With r2SCAN, we obtain for inverse Heusler Fe₂CoGe an a-axis lattice constant of 5.693 angstrom. Experiment gives it a = 5.76 Å (polycrystal, 295 K, X-ray diffraction).
With r2SCAN, we obtain for a free-standing 2D crystal of ReOF₂ an a-axis lattice constant of 3.708 angstrom, a lattice parameter b of 5.472 angstrom and a thickness excluding van der Waals radii of 4.576 angstrom.
With PBEsol, we obtain for Cd₃MgS₂Se₂ (space group C2/m, #12) an a-axis lattice constant of 6.716 angstrom, a lattice parameter b of 3.878 angstrom, a c lattice constant of 12.83 angstrom, a density ρ of 5.891 g/cm^3, a mean NN distance of 2.721 angstrom and a mean interatomic distance between magnesium and its 6 nearest neighbouring atoms of 2.726 angstrom.
Calculations on the point defect Fe_Ir (next to 3 Al and 6 Th) in ThIrAl (space group P31m, #157) (1 in 9) with r2SCAN yield an a-axis lattice constant of 7.147 angstrom, a c lattice constant of 4.157 angstrom, an average distance from the impurity site to the 9 nearest atoms of 2.896 angstrom and a volume change per atom of -1.049 %.
With r2SCAN+D3(BJ), we obtain for Li₃HTeO₄ (space group P2₁/m, #11) an a-axis lattice constant of 5.375 angstrom, a lattice parameter b of 6.288 angstrom and a c lattice constant of 6.516 angstrom.
With r2SCAN, we obtain for the point defect Cu_Ni (9-fold site) in Hf₂TiPt₂Ni₂As₄ (space group Pm, #6) (1 in 6) an a-axis lattice constant of 6.419 angstrom, a lattice parameter b of 3.838 angstrom, a c lattice constant of 7.405 angstrom, an average distance from the impurity site to the 9 nearest atoms of 2.607 angstrom and a volume change per atom of 0.599 %.
With r2SCAN, we obtain for the point defect Cd_In (site 1 of 7) in In₇P₄As₃ (space group R3m, #160) (1 in 21) an a-axis lattice constant of 4.233 angstrom, a c lattice constant of 72.66 angstrom, an average distance from the impurity site to the 4 nearest atoms of 2.598 angstrom and a volume change per atom of -0.173 %.
With PBEsol, we obtain for the point defect Ti_Fe in magnesium ferrite (space group P2/m, #10) (1 in 8) an a-axis lattice constant of 5.177 angstrom, a lattice parameter b of 3.093 angstrom, a c lattice constant of 5.198 angstrom, an average distance from the impurity site to the 4 nearest atoms of 1.833 angstrom and a volume change per atom of 0.938 %.